formula, space group, system, theory, remark, result, experiment
Cs₃TaNb₂O₉, No. 99, -, LDA, -, effective mass of electrons 0.45 mₑ, -
1T-tantalum disulphide, -, -0.5% uniaxial strain along [1-100], PBE+D3(BJ), -, average volume per atom 18 Å3/atom, unstrained TaS2 (Fmm2): volume 35.06 Å³/atom (diffraction)
CdSnO2, R3m, -, PBE, -, calculated band-gap energy 0.0 eV, -
CaBi3, Pm-3m, on the lattice of BaBi3, LDA (VWN), doubtful, DOS within ~0.2 eV of E_F 0.481 states/eV per atom; mean Fermi velocity ⟨v_F⟩ 9.195 10⁵ m/s, -
Ge2SnN4, P21/m, -, r²SCAN, doubtful: it includes the strain energy of another functional's geometry, formation enthalpy 0.0 eV atom⁻¹, -
GaAl₆BSb₈, No. 111, -, PET-OMAD-S (machine-learned potential), -, bulk elastic modulus 55 GPa, -
Cu₂In₂S₃Se, No. 5, -1.5% biaxial strain in the (001) plane, HSE06, -, calculated smallest valence-to-conduction band gap at the same k-point 0.740 eV, "CuInSe0.5S1.5 (alloy, I-42d): band gap 1.33 eV (film, 295 K, optical transmission)"
In4P3Sb, Amm2, -, GFN1-xTB (tight binding), without LO-TO splitting, highest phonon wavenumber at q = 0 (without LO–TO splitting) 328 1/cm, -
Ga5AlP5As, Cm, +0.5% biaxial strain in the (001) plane, HSE06@PBE, -, calculated band-gap energy 1.2 eV, -
Fe7Pt8Pd, Cmmm, -, EAM (force field), -, Hill shear modulus 61.86 GPa; Young's modulus (Voigt–Reuss–Hill average) 170.0 GPa; ν_H 0.374; polycrystalline longitudinal sound velocity 4.340 km/s; polycrystalline shear wave velocity 1.947 km/s; Debye temperature from elastic constants 277.4 K, -
CuTaS₃, No. 62, "+2.4% biaxial strain in the (001) plane, other dimensions held", PBEsol, -, effective mass of electrons 1.08 mₑ, -
Sn₂SiTe₄Se₂, -, two-dimensional (2D) nanosheet, MACE-MPA-0 (machine-learned potential), -, formation enthalpy -0.1 eV atom⁻¹, -
Sr3Zr3Co2Ni2, Cm, +0.5% biaxial strain in the (100) plane, PBEsol, -, maximum first-shell Sr–neighbour separation r_max 3.257 Å; lattice strain Δd/d_0 of the (100) planes -0.313 %, -
Al2PAs, R3m, +1% biaxial strain in the (0001) plane, PBEsol, -, "lowest Γ-point phonon frequency excluding acoustic modes (imaginary reported as negative) 86.12 1/cm; orientationally averaged electronic relative permittivity ε_r,∞ 8.960", -
PdAgCuSb, No. 156, -, PBE, -, DOS within ~0.2 eV of E_F 0.403 states/eV per atom, -
CuAu-ordered Ga2AsSb, P-4m2, +2% biaxial strain in the (001) plane, PBEsol, -, lowest Γ-point phonon frequency excluding acoustic modes (imaginary reported as negative) 59.85 1/cm, -
HfZr₃O₈, No. 121, at 12 GPa, rVV10, -, effective mass of electrons 0.78 mₑ, -
dialuminum triselenide, No. 164, -, PBE+D3(BJ), -, a 3.652 Å; c-axis length 9.241 Å; mass per unit volume 4.524 g/cm^3; mean nearest-neighbour distance 2.505 Å, Al2Se3 (α): density 3.91 g/cm³
vanadium(III) nitride, No. 194, -3% biaxial strain in the (0001) plane, GFN1-xTB (tight binding), without LO-TO splitting, highest phonon wavenumber at q = 0 (without LO–TO splitting) 399 1/cm, -
MnFe2Ni3, P4/mmm, "+1% biaxial strain in the (001) plane, other dimensions held", LDA, -, DOS within ~0.2 eV of E_F 1.126 states/eV per atom; spin polarization P close to the Fermi level 2.37 %; largest single-site spin moment (m_max) 2.381 μB; average of the two in-plane principal stresses (tension taken as positive) 5.001 GPa, -
indium(II) sulfide, -, "two-dimensional (2D) nanosheet, +0.8% uniaxial strain in its plane, at right angles to a shortest lattice vector", PBEsol, -, ionisation energy 6.4 eV, -
InAlPSb, No. 25, +2% biaxial strain in the (001) plane, HSE06, -, calculated smallest valence-to-conduction band gap at the same k-point 0.752 eV, -
MgGeO2, P4mm, -, LDA, -, effective mass of electrons 0.58 mₑ, -
Cd₄SSeTe₂, No. 6, -, HSE06@PBE, -, calculated band-gap energy 1.0 eV, -
YLu₃Ni₄Sb₄, No. 215, at 9 GPa, HSE03, -, calculated smallest valence-to-conduction band gap at the same k-point 0.296 eV, -
Mn2Fe3Ni7, Fmmm, "+1% biaxial strain in the (001) plane, other dimensions held", r²SCAN, -, DOS within ~0.4 eV of E_F 0.646 states/eV per atom; spin polarization P close to the Fermi level -53.15 %; largest single-site spin moment (m_max) 3.430 μB, -
In₃Ga₂Al₃P₈, No. 8, +1.5% biaxial strain in the (001) plane, PBE0@PBE, -, calculated band-gap energy 2.8 eV, -
Cu₂PbGeSe₄, No. 82, "-4.5% biaxial strain in the (001) plane, other dimensions held", PET-OMAD-S (machine-learned potential), -, energy difference ΔE with respect to the unstrained lattice 39.81 meV per atom; average of the two in-plane principal stresses (tension taken as positive) -6.369 GPa, -
In₅P₃As₂, No. 8, -1.2% uniaxial strain along [010], GFN1-xTB (tight binding), -, average volume per atom 27 Å3/atom, -
molybdenum, No. 229, +2.4% biaxial strain in the (001) plane, MEAM (force field), -, energy difference ΔE with respect to the unstrained lattice 27.35 meV per atom; average of the two in-plane principal stresses (tension taken as positive) 11.11 GPa, -
MgPbZr₂S₆, No. 25, -, revPBE, -, calculated band-gap energy 1.4 eV, -
CuIn, P4/mmm, started as Cmmm, WC, doubtful: it includes the strain energy of another functional's geometry, relative total energy (P4/mmm phase taken as zero) -2.59 meV per atom, -